DFT results

intermetallic SrCd2Sn2 [No. 11] was studied in DFT-LDA, where its density of states within about 0.2 eV of the Fermi energy equals 0.194 states/eV per atom.
columbium [No. 229] (-1% [001] uniaxial strain) was studied in PBEsol+SOC, where its density of states within about 0.2 eV of the Fermi energy equals 1.544 states/eV per atom, its Fermi-surface average of v_F equals 5.510 10⁵ m/s, its E(ε) − E(0) equals 0.813 meV/atom and its longitudinal stress in uniaxial tension (+) or compression (−) equals -1.547 GPa.
Within r2SCAN+SOC, W2Ru3Ni [Cm] (+1.2% biaxial strain in the (100) plane) is found to have a density of states within about 0.2 eV of the Fermi energy of 1.034 states/eV per atom.
Within TM, Nb2Rh3 [I4/mmm] is found to have a density of states within about 0.2 eV of the Fermi energy of 0.805 states/eV per atom.
V2NbB4 [Immm] was studied in MS-B86bl, where its density of states within about 0.2 eV of the Fermi energy equals 0.385 states/eV per atom.
Within LDA+SOC, intermetallic TiAuAl [No. 194] (-0.75% isotropic strain within the (10-10) plane) is found to have a density of states within about 0.2 eV of the Fermi energy of 0.921 states/eV per atom.
Within r2SCAN meta-GGA, the hafnium gold nitride Hf3AuN [No. 221] (+2% isotropic strain within the (110) plane) is found to have a density of states within about 0.2 eV of the Fermi energy of 0.528 states/eV per atom, an E(ε) − E(0) of 12.14 meV/atom and a half-trace of the in-plane stress tensor (compression negative) of 5.733 GPa.
NiCuIr [Imma] (at 4.5 GPa) was studied in HSE06 hybrid DFT, where its density of states within about 0.2 eV of the Fermi energy equals 0.365 states/eV per atom, its spin polarisation in the vicinity of the Fermi level equals -39.58 % and its largest atomic spin magnetic moment equals 0.969 μ_B.
the dysprosium copper silicide DyCu2Si2 [No. 139] (+2% [001] uniaxial strain) was studied in MS-B86bl (remark: doubtful: the cells may be in different spin or electronic states, so their differences needn't come from the stated change), where its density of states within about 0.2 eV of the Fermi energy equals 1.304 states/eV per atom, its spin polarisation in the vicinity of the Fermi level equals -80.41 % and its largest atomic spin magnetic moment equals 4.554 μ_B. Experimentally, unstrained DyCu2Si2 (I4/mmm) has an ordered moment of 8.2 μB (for Dy, neutron powder diffraction).
Within HISS, intermetallic Ag2CuIn2 [No. 139] is found to have a density of states within about 0.2 eV of the Fermi energy of 0.257 states/eV per atom.
the vanadium zinc nitride V6Zn2N [No. 123] (using the Ni6Zn2N cell parameters) was studied in r2SCAN-L, where its density of states within about 0.2 eV of the Fermi energy equals 0.766 states/eV per atom.
HgSnBi2 [Fm-3m] was studied in HLE17, where its density of states within about 0.2 eV of the Fermi energy equals 0.673 states/eV per atom and its Fermi-surface average of v_F equals 7.835 10⁵ m/s.
Within GGA-PBEsol, intermetallic Pd2Ga3 [No. 194] is found to have a density of states within about 0.2 eV of the Fermi energy of 0.367 states/eV per atom, an elastic stiffness constant C11 of 110.7 GPa, an elastic stiffness constant C12 of 118.2 GPa, an elastic stiffness constant C13 of 96.39 GPa, an elastic stiffness constant C33 of 192.0 GPa and an elastic stiffness constant C44 of 71.31 GPa.
Within GGA-PBEsol, GaS [Fm-3m] (on the lattice of GaSe) is found to have a density of states within about 0.2 eV of the Fermi energy of 0.490 states/eV per atom, a Fermi-surface average of v_F of 7.675 10⁵ m/s, an elastic stiffness constant C11 of 29.09 GPa, an elastic stiffness constant C12 of 46.90 GPa and an elastic stiffness constant C44 of 26.01 GPa.
Within r2SCAN meta-GGA, intermetallic CoAgInBi [No. 31] is found to have a density of states within about 0.2 eV of the Fermi energy of 0.537 states/eV per atom.
TiNb3Ga4 [Pmm2] (+3% biaxial strain in the (001) plane) was studied in r2SCAN+SOC, where its density of states within about 0.2 eV of the Fermi energy equals 0.447 states/eV per atom.
Mo2GeSe6 [C2/m] was studied in r2SCAN+rVV10, where its density of states within about 0.2 eV of the Fermi energy equals 0.247 states/eV per atom.
Within r2SCAN+D3(BJ), Li2IrBr2Cl4 [No. 2] (-1% isotropic strain within the (001) plane) is found to have a density of states within about 0.2 eV of the Fermi energy of 0.764 states/eV per atom, an E(ε) − E(0) of 1.003 meV/atom and a half-trace of the in-plane stress tensor (compression negative) of -0.673 GPa.
Within r2SCAN meta-GGA, intermetallic LaAu4Ga3 [No. 123] is found to have a density of states within about 0.2 eV of the Fermi energy of 0.451 states/eV per atom.
L21 MnIr2Ga was studied in AM05, where its density of states within about 0.2 eV of the Fermi energy equals 0.647 states/eV per atom, its Fermi-surface average of v_F equals 2.651 10⁵ m/s, its spin polarisation in the vicinity of the Fermi level equals 93.77 % and its largest atomic spin magnetic moment equals 3.314 μ_B.
HfNbS3Te [No. 156] (-1.5% [1-100] uniaxial strain) was studied in rev-vdW-DF2, where its density of states within about 0.2 eV of the Fermi energy equals 0.592 states/eV per atom, its E(ε) − E(0) equals 1.233 meV/atom and its longitudinal stress in uniaxial tension (+) or compression (−) equals -1.258 GPa.
Pd2SiGe2 [No. 160] was studied in TASK, where its density of states within about 0.2 eV of the Fermi energy equals 0.281 states/eV per atom.
the calcium zirconium tantalum oxide Ca2ZrTaO6 [No. 225] was studied in v2-sregTM, where its density of states within about 0.2 eV of the Fermi energy equals 0.206 states/eV per atom.
Re2SSeTe2 [R3m] was studied in rVV10, where its density of states within about 0.2 eV of the Fermi energy equals 0.926 states/eV per atom.
Within GGA-PBEsol, intermetallic Mg2Au2Ga [No. 71] is found to have a density of states within about 0.2 eV of the Fermi energy of 0.279 states/eV per atom.
copper germanium sulphide [No. 44] was studied in PBEsol+D3(BJ), where its density of states within about 0.2 eV of the Fermi energy equals 0.093 states/eV per atom.
Within GGA-PBEsol, intermetallic TiTcPdAl [No. 216] is found to have a density of states within about 0.2 eV of the Fermi energy of 0.107 states/eV per atom, a modulus of rigidity (Hill average) of 101.9 GPa, a Young's modulus E in the Hill approximation of 261.6 GPa, an elastic stiffness constant C11 of 345.3 GPa, an elastic stiffness constant C12 of 130.0 GPa and an elastic stiffness constant C44 of 98.18 GPa.
Within r2SCAN+rVV10, Ta5WMn4 [P4/mmm] is found to have a density of states within about 0.2 eV of the Fermi energy of 0.460 states/eV per atom.
intermetallic TaZn3 [No. 139] was studied in AM05, where its density of states within about 0.2 eV of the Fermi energy equals 0.648 states/eV per atom.
intermetallic V7Ir [No. 139] was studied in HSE06 hybrid DFT, where its density of states within about 0.2 eV of the Fermi energy equals 0.655 states/eV per atom.
MnHg3Se4 [P-43m] (+1% biaxial strain in the (111) plane) was studied in AM05+SOC, where its density of states within about 0.2 eV of the Fermi energy equals 0.051 states/eV per atom, its largest atomic spin magnetic moment equals 4.140 μ_B and its magnitude of the largest atomic orbital magnetic moment equals 0.013 μ_B.
the hafnium tantalum selenide Hf2TaSe6 [No. 148] (+0.8% isotropic strain within the (0001) plane) was studied in OFR2, where its density of states within about 0.2 eV of the Fermi energy equals 0.444 states/eV per atom.